Calculated properties

- orthorhombic NaAgSe (space group #47), pressurized to 15 GPa: PBEsol+D3(BJ) volume per atom 20.4 Å³ per atom
- Cu1 P1 Te2 (space group P-4m2): DFT-PBEsol heat of formation 0.14 eV/atom
- rhombohedral Gd<sub>2</sub>Fe<sub>17</sub>C<sub>3</sub> (space group #166): PBE+U maximum site-projected spin moment 7.010 μB
- CdMnCl<sub>4</sub>, nanosheet: hybrid DFT (HSE06) calculated E<sub>g</sub> 4.70 eV
- rhombohedral MgAg (space group #166): LAK density of states within about 0.2 eV of the Fermi energy 0.271 states/eV per atom, avg. Fermi velocity v<sub>F</sub> 12.73 10⁵ m/s
- monoclinic NbW<sub>3</sub>S<sub>4</sub>Se<sub>4</sub> (space group #6), -1.5% uniaxial deformation along [010]: r2SCAN+D3(BJ) cell parameter a 5.682 angstrom, b-axis lattice constant 3.227 angstrom, c-axis lattice parameter 12.69 angstrom, crystallographic density D<sub>x</sub> 7.772 g/cm3, average nearest-neighbor distance 2.447 angstrom, shortest Nb–neighbor distance in the first coordination shell 2.426 angstrom
- orthorhombic NaGe<sub>3</sub>P<sub>3</sub> (space group #26), (001) biaxial strain, ε<sub>∥</sub> = -3%, ε<sub>⊥</sub> = 0: PBE+D3 calculated E<sub>g</sub> 1.09 eV [experiment: unstrained NaGe3P3 (Pmc21): band gap 2.06 eV (powder, diffuse reflectance)]
- trigonal MgPb<sub>2</sub>Zn<sub>3</sub>Se<sub>6</sub> (space group #157): DFT-PBE hole eff. mass (directional harmonic avg.) 0.454 mₑ